Simulation summary

DFT-PBEsol run on Ba₃Cu₂O₆Sr [C2] (remark: doubtful: it relaxed to a cell whose proportions differ from the given one's by over 8%) finished: calculated bandgap = 0.02 eV
PET-OMat-S (machine-learned potential) run on BiInPd₂Sb [C2/m] finished: Debye temperature (elastic) = 181.7 K
DFT-HSE06 run on Al₂NiRu₄Ti [R-3m], neutral vacant Al site (VAl), 32-atom cell, from the pure elements (remark: doubtful: it includes the strain energy of another functional's geometry) finished: formation energy E_f = 5.93 eV
SOGGA run on TlIn4I5 [Immm], neutral In interstitial, 30-atom cell (remark: doubtful: the cells may differ in a second way, such as a distortion that only some of them made, so their differences needn't come from the stated change) finished: calculated largest spacing between adjacent energy levels near the Fermi level = 1.204 eV, calculated energy gap between occupied and unoccupied states = 0.000 eV
PET-OMat-S (machine-learned potential) run on Ni₂Ta₃ [I4/mmm], neutral vacant Ta site (VTa) (14-fold site), 25-atom cell, Ta-rich finished: formation energy E_f = 2.93 eV
rVV10 run on MoSeTe [Imm2] finished: hole effective mass (harmonic mean over directions) = 1.341 m_e, Voigt–Reuss–Hill shear modulus = 26.93 GPa, modulus of elasticity (Hill average) = 66.95 GPa, Poisson's ratio ν_H in the Hill approximation = 0.243
DFT-HSE06 run on ScAlN2 [Pm], neutral N vacancy (site 1 of 8), 32-atom cell (remark: doubtful) finished: net magnetic moment of the simulation cell (spin only) = 0.500 μ_B, maximum site-projected spin moment = 0.077 μ_B
DFT-PBEsol run on Al₂Ga₁₉Ir₆Sc₃ [P1], far pair finished: DOS within ~0.4 eV of E_F = 0.420 states/eV per atom
DFT-r2SCAN run on Bi₂IInS₄ (010) [C2/m], 9.8 Å film finished: ionization potential = 5.92 eV
DFT-PBEsol run on AlInLa (11-20) [P-6m2], 7.1 Å film finished: mean nearest-neighbour distance = 2.957 Å, slab thickness between the outermost nuclei = 5.047 Å, minimum interatomic distance = 2.741 Å
WC run on AlCuNiZn [P4mm], neutral Cu-on-Zn antisite (CuZn), 32-atom cell, from the pure elements (remark: doubtful: it includes the strain energy of another functional's geometry) finished: formation energy E_f = 0.36 eV
DFT-PBEsol run on Hf₂MoZn₂ (100) [Cmmm], 7.3 Å film (remark: doubtful) finished: DOS within ~0.2 eV of E_F = 1.154 states/eV per atom
DFT (LDA) run on MgZn2SSe2 [I-4m2], (100) surface, 7.9 Å film finished: CBM depth below vacuum = 4.08 eV
DFT-PBEsol run on CaMnSb₂ (100) [P4/nmm], 4.3 Å film (remark: not the ground state; doubtful) finished: spin polarization P close to the Fermi level = -5.99 %
DFT-PBEsol run on C₈NbSi₄Zr₃ [Pm], B atom occupying a C lattice site (BC) (site 1 of 8), 1 in 16 finished: ΔE_sub = 0.90 eV
PET-OMAD-S (machine-learned potential) run on SnSi5C2Ge4 [P3m1], neutral Ge vacancy (site 2 of 4), 36-atom cell, from the pure elements finished: formation energy E_f = 2.10 eV
DFT-r2SCAN run on Mg3S2Se [Cc], (010) surface, 6.1 Å film finished: surface energy per unit area = 0.63 J/m^2
DFT-r2SCAN run on AsCaGeRu₂ [I4mm] finished: DOS within ~0.2 eV of E_F = 0.513 states/eV per atom
TASK run on AsCaK [P4/nmm] finished: conduction-band effective mass = 1.01 m_e
DFT-r2SCAN run on C₂NbTa [P-3m1], Cl atom occupying a C lattice site (ClC) (next to 4 Nb and 1 Ta), 1 in 16 (remark: doubtful) finished: ΔE_sub = 2.97 eV
SevenNet-0 (machine-learned potential) run on Ni₈Te [I4/mmm] finished: Voigt–Reuss–Hill shear modulus = 53.51 GPa, modulus of elasticity (Hill average) = 146.8 GPa, elastic stiffness constant C11 = 267.9 GPa, elastic stiffness constant C12 = 131.3 GPa, elastic stiffness constant C13 = 167.1 GPa, elastic stiffness constant C33 = 251.0 GPa
PET-OMat-S (machine-learned potential) run on pyroxene CoGe₂O₆Sr finished: V/N = 13.1 A^3/atom
DFT-PBEsol run on Au₁₀BaCa [Pmmm], neutral interstitial Au (Auᵢ), 24-atom cell finished: DOS within ~0.4 eV of E_F = 0.346 states/eV per atom
DFT-HSE06 run on Be₂SeTe [P-4m2], neutral interstitial Be (Beᵢ), 32-atom cell finished: calculated largest spacing between adjacent energy levels near the Fermi level = 1.567 eV, calculated energy gap between occupied and unoccupied states = 0.175 eV, net magnetic moment of the simulation cell (spin only) = 0.000 μ_B, maximum site-projected spin moment = 0.000 μ_B
DFT-r2SCAN run on AsCsNa₄PRb [C2] finished: conduction-band effective mass = 0.15 m_e
DFT-r2SCAN run on GaPdY₂ [P2₁/m], Cu atom occupying a Pd lattice site (CuPd), 1 in 8 finished: ΔE_sub = 1.34 eV
HISS run on Ca₂RuZn₆ (0001) [P-3m1], 11.6 Å film (remark: doubtful: it includes the strain energy of another functional's geometry) finished: surface energy per unit area = 0.74 J/m^2
DFT (LDA) run on BaHfAs2 [P63/mmc], (11-20) surface, 10.0 Å film finished: DOS within ~0.2 eV of E_F = 0.267 states/eV per atom
DFT-r2SCAN run on Nb2ZnAl3 [P63/mmc], (10-10) surface, 13.3 Å film finished: mean nearest-neighbour distance = 2.625 Å, slab thickness between the outermost nuclei = 12.40 Å, minimum interatomic distance = 2.411 Å
DFT-PBEsol run on BaNiO₆SrU [F-43m] finished: K_0 = 133 GPa
DFT-HSE06 run on zircon LuO₄V finished: calculated largest spacing between adjacent energy levels near the Fermi level = 4.480 eV, calculated energy gap between occupied and unoccupied states = 4.480 eV; vs expt.: band gap 3.87 eV (luminescence excitation spectra)
DFT-PBEsol run on Cu₇Zn₂ (10-10) [P-62m], 12.0 Å film finished: DOS within ~0.2 eV of E_F = 0.361 states/eV per atom